Computed values

MACE-MPA-0 (machine-learned potential) gives HfVS₄ (No. 115) (remark: doubtful) a volume of 18.3 Å³/atom.
GLLB-SC predicts that Mg2ZrTiS6 (R3) has a hole mass (harmonic mean over directions) of 0.688 m_e.
DFT-PBE gives Mg₂Sn₂As₃ (No. 160) (biaxially strained by -3% in the (101̄0) plane, cell otherwise fixed) a mean distance to the nearest neighbour of 2.712 Å, a shortest distance from Mg to its first shell of neighbours of 2.624 Å and a longest distance from Mg to its first shell of neighbours of 2.888 Å.
DFT-r2SCAN predicts that Ba2TiSnO6 (P4/mmm) has a mean electron mass of 0.39 m_e.
GW (G0W0@PBE) gives rock-salt cesium chloride (No. 225) a calculated smallest direct gap of 7.631 eV. Measurements on CsCl (Pm-3m) find a band gap of 8.3 eV.
DFT-PBE gives Cd3Zn2O5 (R-3m) (+1% uniaxial strain along [0001]) an energy relative to the unstrained cell of 0.609 meV/atom and a uniaxial stress, positive in tension of 1.608 GPa.
PBE+D3(BJ) gives Mo₂Se₃Te (No. 156) (biaxially strained by +1% in the (0001) plane, cell otherwise fixed) (remark: doubtful) a mean electronic relative permittivity of 15.56 and a long-wavelength refractive index (mean over directions) of 3.945.
PBE+U gives Gd₂PbSe₄ (No. 122) a volume of 25.7 Å³/atom.
DFT-PBEsol predicts that CaCoOSe (No. 63) has a net moment of 0.41 μB/atom.
SevenNet-0+D3(BJ) (machine-learned potential) gives Sb₂TeSe (No. 156) a shear modulus (Hill average) of 12.92 GPa, a Young's modulus (Hill average) of 35.15 GPa, an elastic constant C11 of 70.24 GPa, an elastic constant C12 of 34.88 GPa, an elastic constant C13 of 34.39 GPa and an elastic constant C33 of 43.46 GPa.
BLYP predicts that NaSbTe₂ (No. 156) has a calculated band gap of 0.53 eV. Experimentally, NaSbTe2 (alloy, Fm-3m) has a band gap of 0.47 eV.
DFT (LDA) gives ScCu₂InO₄ (No. 12) (-3% isotropic strain within the (001) plane) (remark: doubtful) a hole mass (harmonic mean over directions) of 2.625 m_e and an energy relative to the unstrained cell of 18.50 meV/atom.
DFT-PBEsol predicts that SrCoNO₂ (No. 123) (+2.4% axial strain along [110] at fixed cross-section) has a density of states within about 0.2 eV of the Fermi level of 0.731 states/eV per atom, an energy relative to the unstrained cell of 4.649 meV/atom and a uniaxial stress, positive in tension of 5.824 GPa.
DFT-r2SCAN predicts that L21 AuCuZn₂ (remark: without LO-TO splitting) has a top optical phonon of 167 cm-1.
PET-MAD-S 1.6 (machine-learned potential) predicts that wurtzite GaBi (P63mc) (at 2 GPa) has a volume of 30.7 Å³/atom.
EAM (force field) gives CoAgCu₂ (No. 3) a volume of 13.3 Å³/atom.
revPBE gives HfZrN2 (P-6m2) a density of states within about 0.2 eV of the Fermi level of 0.270 states/eV per atom.
MACE-MPA-0 (machine-learned potential) predicts that Ti₄In₂SiO (No. 164) (remark: without LO-TO splitting) has a top optical phonon of 364 cm-1.
mBJ gives Y₂Sc₃Ga₂N₇ (No. 44) a calculated band gap of 1.73 eV.
RPBE gives rock-salt InAs (Fm-3m) an elastic constant C44 of 16.30 GPa, a Poisson's ratio (Hill average) of 0.308, a longitudinal speed of sound in a polycrystal of 3.721 km/s, a transverse speed of sound in a polycrystal of 1.959 km/s and an elastic Debye temperature of 225.0 K. In experiments on InAs (F-43m), the Poisson's ratio is 0.3, the longitudinal speed of sound is 4.2 km/s and the transverse speed of sound is 2.35 km/s. In experiments on InAs (sphalerite, F-43m), the Debye temperature is 249 K.
DFT (LDA) predicts that Bi4PO4I (C2/m) (remark: doubtful: it includes the strain energy of another functional's geometry) has an energy of formation of -1.11 eV/atom.
B3LYP+D3(BJ) predicts that Li₂PdO₂ (No. 71) (biaxially strained by +3% in the (100) plane, cell otherwise fixed) has a calculated smallest direct gap of 3.872 eV.
DFT-PBE gives zinc metasilicate (No. 12) (uniaxial strain ε = +1% along [010]) an energy relative to the unstrained cell of 0.829 meV/atom and a uniaxial stress, positive in tension of 2.691 GPa.
DFT-r2SCAN gives ruthenium monosilicide (No. 194) a volume of 14.1 Å³/atom.